Computed values

| formula | symmetry | case | theory | remark | result | observed |
|---|---|---|---|---|---|---|
| Na6GeTe | P-6m2, hexagonal | - | PBE | - | near-Fermi-level density of states (DOS, window half-width ≈ 0.2 eV) 0.247 states/eV per atom | - |
| Pb2Sr2O3S | Fmm2, orthorhombic | - | PBEsol | - | computed lowest direct bandgap 0.490 eV | - |
| FeCoNi | I4mm | - | PBEsol | doubtful: it includes the strain energy of another functional's geometry | E_form 0.01 eV atom⁻¹ | - |
| AlCaLiAs2 | Pmmm, orthorhombic | - | PBE+D4 | - | near-Fermi-level density of states (DOS, window half-width ≈ 0.2 eV) 0.450 states/eV per atom | - |
| TiZrS4 | P-3m1, trigonal | (0001) biaxial strain, ε = -2.4% | PBE+D3(BJ) | - | unit-cell parameter a 3.425 Å; unit cell dimension c 11.31 Å; mass per unit volume 3.865 g/cm³; mean nearest-neighbour distance 2.470 Å; min. S–1NN distance 2.424 Å; maximum first-shell bond length around sulfur 2.517 Å | - |
| Ti2W2CN | I-4m2 | - | PET-OMat-S (machine-learned potential) | - | modulus of rigidity (Hill average) 79.77 GPa; Young's modulus E in the Hill approximation 211.7 GPa; elastic constant C11 415.7 GPa; elastic constant C12 147.9 GPa; elastic constant C13 136.2 GPa; elastic constant C33 234.8 GPa | - |
| Ti2AlCuO6 | R3, rhombohedral | - | GW (G0W0 from PBEsol) | - | computed lowest direct bandgap 1.959 eV | - |
| Pb2Mo | P6_422, hexagonal | under uniaxial strain of -2.25% in the [1-100] direction, other dimensions fixed | LDA | - | computed bandgap energy 0.00 eV | - |
| GaAs (gallium arsenide) | - | - | PET-OMat-S (machine-learned potential) | - | incompressibility 59 GPa | bulk modulus = 75.3 GPa (293 K) |
| Fe6TeSe5 | R3, rhombohedral | at p = 2 GPa | PBE | doubtful: the gap is so narrow that the bands may be crossed or inverted | computed lowest direct bandgap 0.187 eV | - |
| AlInO3 | I4/mcm, tetragonal | - | GW (G0W0 from PBE) | - | computed lowest direct bandgap 1.867 eV | - |
| AlInPAs | Pmm2, orthorhombic | (001) biaxial strain, ε = -1.5% | PBEsol | - | unit-cell parameter a 4.007 Å; b-axis lattice constant 4.032 Å; unit cell dimension c 5.864 Å; mass per unit volume 4.341 g/cm³; mean nearest-neighbour distance 2.439 Å; min. As–1NN distance 2.448 Å | - |
| cubic perovskite cesium cadmium fluoride | Pm-3m, cubic | - | PBEsol | - | unit-cell parameter a 4.471 Å; mass per unit volume 5.617 g/cm³; mean nearest-neighbour distance 2.421 Å | a = 4.467 Å (cubic perovskite, 300 K, synchrotron powder x-ray diffraction), density = 5.639 g/cm³ (perovskite (cubic), 298 K, X-ray) |
| C54 TiSi2 | Fddd | - | MS2 | - | near-Fermi-level density of states (DOS, window half-width ≈ 0.2 eV) 0.356 states/eV per atom | - |
| GaBNSb | Pmm2, orthorhombic | - | SCAN | - | near-Fermi-level density of states (DOS, window half-width ≈ 0.2 eV) 0.186 states/eV per atom | - |
| TiZrBa2O6 | P4mm, tetragonal | - | SevenNet-0 (machine-learned potential) | - | V/N 14.5 Å3/atom | - |
| antifluorite Mg2Ge | Fm-3m | - | r2SCAN | - | conduction-band effective mass 0.24 mₑ | electron mass = 0.18 m_e (CaF2 type, lowest conduction subband at X) |
| Ge3Si | Cm, monoclinic | - | PET-OMat-S (machine-learned potential) | - | Debye characteristic temperature from elastic data 378.1 K | - |
| ZrHfSrBaO6 | Pmmm, orthorhombic | shear strain of +1.5% between the [001] and [010] directions | PBEsol | doubtful: the cells may differ in a second way, such as a distortion that only some of them made, so their differences needn't come from the stated change | mean nearest-neighbour distance 2.211 Å; min. Hf–1NN distance 2.058 Å; maximum first-shell bond length around hafnium 2.091 Å | - |
| Ag (silver) | R-3m, rhombohedral | at p = 2 GPa | WC | - | computed bandgap energy 0.00 eV | Ag (phase not stated) at ambient pressure: band gap = 0 eV (a metal, no gap) |
| wurtzite magnesium telluride | - | - | GW (G0W0 from PBE) | - | computed bandgap energy 3.74 eV | band gap = 3.49 eV (β, wurtzite, direct) |
| zinc-blende ZnS | F-43m | - | LAK | - | computed lowest direct bandgap 2.984 eV | band gap = 3.54 eV (β, 300 K) |
| Zr2SrBaO6 | P4/mmm, tetragonal | (001) biaxial strain, ε = +2.4% | rigid-ion Morse (force field) | - | strain-induced change in total energy 20.61 meV/atom; avg. in-plane stress (+ = tension) 8.845 GPa | - |
| TaNbC2 | P-6 | +2.4% biaxial strain in the (0001) plane | PBEsol | doubtful: the cell isn't fully relaxed | V/N 12.3 Å3/atom | - |